With r2SCAN+rVV10, we obtain for a Na3SbO(111) slab in Cmc2_1 (remark: may be polar) a surface energy of 0.4 J/m².
Calculations on WVO5 in P2_12_12_1 with r2SCAN+U (remark: the magnetic order is undecided) yield a magnetic moment per atom of 0.1 Bohr magnetons per atom.
With r2SCAN+rVV10, we obtain for AgCuPd2 in P4/mmm a cell volume per atom of 14 Å³ per atom.
With r2SCAN, we obtain for Hf14Li7N18 in C2/m a bulk modulus B0 of 203 GPa.
With HSE06, we obtain for TlLaSe2 in P63/mmc a calculated smallest direct band-gap energy Eg,dir of 2.91 eV and a calculated Eg^SOC of 2.20 eV.
Calculations on AlSr2TlO5 in Ima2 with HSE06 yield a calculated band-gap energy of 0.9 eV.
With r2SCAN, we obtain for gamma-brass Zn11Pd2 a modulus of rigidity (G) of 55 GPa and a modulus of elasticity in tension of 143 GPa.
Calculations on CsTaMoSe2S2 in Pmm2 with HSE06 yield a calculated band-gap energy of 1.7 eV.
With HSE06, we obtain for Hf2Ga2NaN5 in P6_3mc a calculated smallest direct band-gap energy Eg,dir of 2.92 eV.
With r2SCAN, we obtain for a Hf8C2O(111) slab in C2/m a surface energy of 2.1 J/m².
In experiments on SiC (R3m), the band gap is 2.73 eV (24-layer polytype, the lowest indirect exciton gap, at an unstated temperature). With r2SCAN, we obtain for 24R-SiC a calculated band-gap energy of 2.1 eV.
With r2SCAN's bands with HSE06's correction to the gap (without spin-orbit coupling), we obtain for Sc2AuAgO4 in P2/m (temperature: 300, carriers: holes, doping: 19) a calculated bandgap used in the calculation of 3.15 eV.
With HSE06, we obtain for Ta2Zn2NaF15 in R-3c a calculated smallest direct band-gap energy Eg,dir of 7.27 eV and a calculated Eg^SOC of 7.17 eV.
With r2SCAN, we obtain for Cd3MgTe4 in I-42m a modulus of rigidity (G) of 14 GPa and a modulus of elasticity in tension of 37 GPa.
With r2SCAN+rVV10, with faces that a learned potential relaxed and DFT didn't, we obtain for In2CsTe4 in I422 a formation energy of a 5 nm nanoparticle from MLIP-relaxed slabs (no DFT relaxation) of -0.493 eV atom⁻¹.
Calculations on FeRuGa6 in Cmmm with r2SCAN yield a cell volume per atom of 17 Å³ per atom.
Calculations on an Ir2ScSi2(001) slab in I4/mmm with r2SCAN yield a r2SCAN E_ads(H2O, molecular) of -1.06 eV.
With the study of doping limits (r2SCAN, against HSE06's band edges), we obtain for Nb9O21(PO4) in I-4 a p-type doping limit above the VBM of 1.82 eV and an n-type doping limit below the CBM of -0.49 eV.
With HSE06, we obtain for MgBe2Al2N4 in P-3m1 a calculated band-gap energy of 4.0 eV.
With r2SCAN, we obtain for Co3Si in Cmmm a largest site-resolved magnetic moment of 2.07 μ_B, a μ0M of 1.17 T, an absolute DOS spin polarization at EF of 43 % and a lowest energy among non-FM spin configurations, referenced to FM of 24 meV per magnetic atom.
When GaMnNi2 (14M martensite) is measured, the saturation magnetisation is 0.603 T (nominal composition). When GaMnNi2 (L2_1, Fm-3m) is measured, the ordered moment is 2.74 μB (for Mn, extrapolated to 0 K, polarised neutron scattering). Calculations on GaMnNi2 in I4/mmm with r2SCAN yield a largest site-resolved magnetic moment of 3.62 μ_B, a μ0M of 1.15 T, an absolute DOS spin polarization at EF of 2 % and a lowest energy among non-FM spin configurations, referenced to FM of 60 meV per magnetic atom.
Calculations on HfCdMgTe4 in I-4 with HSE06 yield a calculated smallest direct band-gap energy Eg,dir of 2.31 eV and a calculated Eg^SOC of 1.91 eV.
Calculations on the point defect Cs_Ba in Ba2BS6 in P2_1/c with the study of a defect (r2SCAN+rVV10, against HSE06's band edges, with one trapped carrier's self-interaction removed) yield a dopant formation energy ΔEf at EF = E_VBM + Eg/2 of -0.03 eV.
With r2SCAN, we obtain for IrRu7La3BaB8 in P-1 a modulus of rigidity (G) of 58 GPa and a modulus of elasticity in tension of 156 GPa.
Calculations on La2Sc2SnSiO in C2/m with r2SCAN yield a formation enthalpy of -1.6 eV atom⁻¹.
Calculations on NaBa3NbO6 in R-3c with r2SCAN yield a formation enthalpy of -2.9 eV atom⁻¹.
Calculations on InSbSe3 in P321 with r2SCAN+rVV10 yield a cell volume per atom of 27 Å³ per atom.
With HSE06, we obtain for InLiSe in R-3m a calculated smallest direct band-gap energy Eg,dir of 1.16 eV and a calculated Eg^SOC of 0.63 eV.
With r2SCAN, we obtain for the point defect H_i in Zr26Lu6C31 in Pm-3m an E_bind (single H interstitial) of 1.50 eV, a partial atomic volume of a single added H atom of -0.9 Å3 and a net spin moment change of the simulation cell after inserting one hydrogen atom of -0.87 μ_B.
Calculations on Ru3HfC in Pm-3m with r2SCAN yield a cell volume per atom of 13 Å³ per atom.
With r2SCAN, we obtain for In2Mn6B in P-3m1 a density ρ of 7.01 g/cm^3, an energy relative to competing phases of 57 meV atom⁻¹, a cohesive energy (E_coh) of 3.44 eV atom⁻¹ and a N(EF) of 0.41 per eV per atom.
Calculations on FeTiSb in F-43m with r2SCAN yield a modulus of rigidity (G) of 65 GPa and a modulus of elasticity in tension of 160 GPa.